Calculations on Li3Pr4InMo8O32 (C2) with r²SCANh yield a volume of 13 Å³/atom.
Calculations on orthorhombic BC2N (Pmm2) with r²SCAN+rVV10 yield a volume of 6 Å³/atom.
With r²SCAN, we obtain for orthorhombic OsHf (Cmcm) a volume of 18 Å³/atom. Experimentally, OsHf (Pm-3m) has a volume of 16.99 Å³/atom (diffraction).
With r²SCAN, we obtain for NiRh2Bi6 (Cm) a volume of 25 Å³/atom.
Calculations on triclinic SnMgF4 (P-1) with r²SCAN yield a volume of 13 Å³/atom.
Calculations on Ta16CuGe4C8Se8 (P63/mmc) with r²SCAN yield a volume of 16 Å³/atom.
Calculations on trigonal TiMgTeO6 (P321) with r²SCAN yield a volume of 11 Å³/atom.
With r²SCAN, we obtain for cubic In2Zr6C (Fm-3m) a volume of 21 Å³/atom.